First-principles data

TiIrSi2 [Pmc2_1] was studied in PET-OMat-S (machine-learned potential), where its arithmetic mean of the Voigt and Reuss shear moduli equals 53.24 GPa, its Young's modulus (Voigt–Reuss–Hill average) equals 144.9 GPa, its ν_H equals 0.360, its longitudinal wave velocity of the polycrystalline aggregate equals 5.337 km s⁻¹, its polycrystalline shear wave velocity equals 2.494 km s⁻¹ and its Debye characteristic temperature from elastic data equals 343.9 K.
VGe2Sb [R3m] was studied in PET-OMAD-S (machine-learned potential), where its arithmetic mean of the Voigt and Reuss shear moduli equals 25.19 GPa, its Young's modulus (Voigt–Reuss–Hill average) equals 68.20 GPa, its elastic stiffness c11 equals 110.2 GPa, its elastic stiffness c12 equals 52.37 GPa, its elastic stiffness c13 equals 68.19 GPa and its elastic stiffness c33 equals 102.9 GPa.
Ta2NbVN4 [P3m1] was studied in PET-MAD-S 1.6 (machine-learned potential), where its arithmetic mean of the Voigt and Reuss shear moduli equals 178.9 GPa, its Young's modulus (Voigt–Reuss–Hill average) equals 440.7 GPa, its elastic stiffness c11 equals 518.5 GPa, its elastic stiffness c12 equals 195.5 GPa, its elastic stiffness c13 equals 104.3 GPa and its elastic stiffness c33 equals 618.8 GPa.
Within r2SCAN, ordered Si0.375Ge0.625 [P-43m] is found to have an arithmetic mean of the Voigt and Reuss shear moduli of 60.69 GPa, a Young's modulus (Voigt–Reuss–Hill average) of 145.8 GPa, an enthalpy of mixing ΔH_mix with respect to pure Fd-3m silicon and Fd-3m germanium of 18.35 meV/atom, a ν_H of 0.201, a Vickers hardness H_V from an empirical formula of 9.164 GPa and a longitudinal wave velocity of the polycrystalline aggregate of 6.174 km s⁻¹.
Within MACE-MPA-0 (machine-learned potential), ordered Na0.5Li0.5Ta0.5Nb0.5O3 [R3] is found to have an arithmetic mean of the Voigt and Reuss shear moduli of 56.48 GPa, a Young's modulus (Voigt–Reuss–Hill average) of 142.2 GPa, an elastic stiffness c11 of 182.2 GPa, an elastic stiffness c12 of 49.23 GPa, an elastic stiffness c13 of 56.71 GPa and an elastic stiffness c33 of 195.1 GPa.
InGaSeTe [R3m] was studied in PBE+D3(BJ), where its arithmetic mean of the Voigt and Reuss shear moduli equals 16.88 GPa, its Young's modulus (Voigt–Reuss–Hill average) equals 41.99 GPa, its elastic stiffness c11 equals 65.47 GPa, its elastic stiffness c12 equals 18.99 GPa and its elastic stiffness c13 equals 12.97 GPa.
silver gallium ditelluride [I-42d] was studied in PBEsol, where its arithmetic mean of the Voigt and Reuss shear moduli equals 18.12 GPa, its Young's modulus (Voigt–Reuss–Hill average) equals 48.41 GPa, its elastic stiffness c11 equals 65.70 GPa, its elastic stiffness c12 equals 41.68 GPa, its elastic stiffness c13 equals 41.49 GPa and its elastic stiffness c33 equals 61.97 GPa.
Within MACE-MPA-0 (machine-learned potential), Ba2NaAgCu2O4 [P-1] is found to have an arithmetic mean of the Voigt and Reuss shear moduli of 13.29 GPa, a Young's modulus (Voigt–Reuss–Hill average) of 36.01 GPa, a highest phonon frequency at q = 0 for the cell used in the calculation of 572.4 cm-1, a ν_H of 0.355, a longitudinal wave velocity of the polycrystalline aggregate of 3.368 km s⁻¹ and a polycrystalline shear wave velocity of 1.596 km s⁻¹.
Within SevenNet-0 (machine-learned potential), CdZn5Se6 [P3m1] is found to have an arithmetic mean of the Voigt and Reuss shear moduli of 19.43 GPa, a Young's modulus (Voigt–Reuss–Hill average) of 52.07 GPa, an elastic stiffness c11 of 80.13 GPa, an elastic stiffness c12 of 43.85 GPa, an elastic stiffness c13 of 35.42 GPa and an elastic stiffness c33 of 98.69 GPa.
Within PET-OMat-S (machine-learned potential), Bi2TaNb3Ge4Sb2 [I4mm] is found to have an arithmetic mean of the Voigt and Reuss shear moduli of 68.07 GPa, a Young's modulus (Voigt–Reuss–Hill average) of 170.9 GPa, a highest phonon frequency at q = 0 for the cell used in the calculation of 239.5 cm-1, a ΔE_mix vs. P4mm BiNb2Ge2Sb and P4mm BiTa2Ge2Sb of -3.355 meV/atom, a ν_H of 0.255 and a longitudinal wave velocity of the polycrystalline aggregate of 4.621 km s⁻¹.
Within SevenNet-0+D3(BJ) (machine-learned potential), ordered Ga0.2Al0.8N [R3m] is found to have an arithmetic mean of the Voigt and Reuss shear moduli of 97.74 GPa, a Young's modulus (Voigt–Reuss–Hill average) of 252.9 GPa, an elastic stiffness c11 of 373.6 GPa, an elastic stiffness c12 of 137.5 GPa, an elastic stiffness c13 of 101.9 GPa and an elastic stiffness c33 of 408.1 GPa.
Experiment gives LaAlO3 (R-3c) a C11 of 337 GPa (Brillouin scattering and ultrasound), a C12 of 151 GPa (Brillouin scattering and ultrasound), a C13 of 93 GPa (Brillouin scattering and ultrasound) and a C33 of 411 GPa (Brillouin scattering and ultrasound). rhombohedral LaAlO3 [R-3c] was studied in PBE, where its arithmetic mean of the Voigt and Reuss shear moduli equals 62.68 GPa, its Young's modulus (Voigt–Reuss–Hill average) equals 168.5 GPa, its elastic stiffness c11 equals 288.5 GPa, its elastic stiffness c12 equals 164.0 GPa, its elastic stiffness c13 equals 85.16 GPa and its elastic stiffness c33 equals 378.0 GPa.